compound	symmetry	system	theory	remark	result	observed
α-GeTe	R3m	+0.5% uniaxial strain along [11-20]	DFT (LDA)	-	lowest optical phonon at the zone centre (negative if imaginary) 79.74 cm⁻¹	-
rhombohedral ordered K0.5Li0.5TaO3	R3	ε_biax = +0.75% in the (0001) plane	DFT-PBEsol	-	lattice constant a 5.583 Å; lattice constant c 13.86 Å; density 6.709 g/cm³; mean distance to the nearest neighbour 2.022 Å; shortest distance from O to its first shell of neighbours 1.916 Å; longest distance from O to its first shell of neighbours 2.103 Å	-
cubic Ag	Fm-3m	-	DFT (r2SCAN)	doubtful	density of states within about 0.2 eV of the Fermi level 0.258 states/eV per atom	-
monoclinic GeSi2	C2/m	+3% (001) biaxial strain, out-of-plane dimension fixed	DFT-PBEsol	-	mean distance to the nearest neighbour 2.410 Å; shortest distance from Ge to its first shell of neighbours 2.441 Å; longest distance from Ge to its first shell of neighbours 2.525 Å	-
tetragonal TaRu	P4/mmm	-	PET-OMAD-S (machine-learned potential)	-	volume 15.5 Å³ per atom	volume 15.96 Å³/atom (diffraction)
NiTi2	Fm-3m	-	DFT-PBE	-	volume 16.7 Å³ per atom	NiTi2 (Fd-3m): volume 14.94 Å³/atom (diffraction)
CuIn	Pm-3m	-	DFT-PBE	-	density of states within about 0.2 eV of the Fermi level 0.401 states/eV per atom	-
antiperovskite Mn3GaC	Pm-3m	without spin polarization	AM05	doubtful: it includes the strain energy of another functional's geometry	energy relative to the ferromagnetic start 117.6 meV per Mn atom	-
rhombohedral ordered Ge1.5Si1.5N4	R3	-	PET-OMat-S+D3(BJ) (machine-learned potential)	-	bulk modulus 224 GPa	-
Ge3N4	P31c	at 8 GPa	DFT-PBEsol	-	volume 11.9 Å³ per atom	-
rhombohedral ordered Mg0.5Cd0.5SnO3	R3	-	DFT (LDA)	-	hole mass (harmonic mean over directions) 2.171 m_e	-
orthorhombic InAsF4	Cmmm	-	DFT-PBE	doubtful	hole mass (harmonic mean over directions) 1.352 m_e	-
trigonal RuNi7Si4	P-3m1	-	PET-OMat-S (machine-learned potential)	-	shear modulus (Hill average) 64.32 GPa; Young's modulus (Hill average) 175.2 GPa; elastic constant C11 340.4 GPa; elastic constant C12 216.4 GPa; elastic constant C13 124.2 GPa; elastic constant C33 314.4 GPa	-
zinc-blende GaN	-	-	DFT-PBE	-	longitudinal speed of sound in a polycrystal 7.229 km/s; transverse speed of sound in a polycrystal 4.167 km/s; elastic Debye temperature 605.7 K	GaN (P63mc): transverse speed of sound 4.444 km/s (single crystal, average of measured single-crystal elastic constants); GaN (wurtzite, P63mc): longitudinal speed of sound 8 km/s, Debye temperature 600 K
trigonal MgCdZnSe3	P3m1	-	PBE+D3(BJ)	-	hole mass (harmonic mean over directions) 0.294 m_e	-
Mn2PAs	Pmc21	-0.75% biaxial strain in the (001) plane	DFT-PBE	-	lattice constant a 3.280 Å; lattice constant b 5.915 Å; lattice constant c 5.355 Å; density 6.899 g/cm³; mean distance to the nearest neighbour 2.300 Å; shortest distance from As to its first shell of neighbours 2.346 Å	-
rock-salt SnTe	Fm-3m	-	AM05	-	volume 31.9 Å³ per atom	volume 31.11 Å³/atom (diffraction)
monoclinic RuPdIr2Si8	P2/m	pressurized to 2.5 GPa	DFT-PBE	-	density of states within about 0.4 eV of the Fermi level 0.353 states/eV per atom	-
InAlN2	R-3m	+1% biaxial strain in the (0001) plane	WC	-	volume 10.6 Å³ per atom	-
trigonal ordered Sc0.25In0.5Ga0.25N	P3m1	+2.4% (0001) biaxial strain, out-of-plane dimension fixed	GLLB-SC	-	mean electron mass 0.16 electron masses	-
ordered Ta0.5Nb0.5STe	-	2D sheet	DFT-PBEsol	-	mean distance to the nearest neighbour 2.552 Å; height between the outermost atoms 3.428 Å; lattice constant a 3.467 Å; lattice constant b 6.019 Å; mean distance from the Ta site to its 3 nearest neighbours 2.438 Å	-
cubic TiFe	Pm-3m	ε_biax = +2.4% in the (001) plane	PET-OMat-S (machine-learned potential)	without LO-TO splitting	top optical phonon 216 cm⁻¹	-
orthorhombic ordered W0.75Mo0.25O3	Pmmm	-	DFT-PBEsol	-	volume 13.6 Å³ per atom	-
vacancy-ordered double perovskite Cs2TeCl6	-	ε_biax = +2% in the (001) plane	HSE06@PBE	-	theoretical smallest direct gap 3.678 eV	-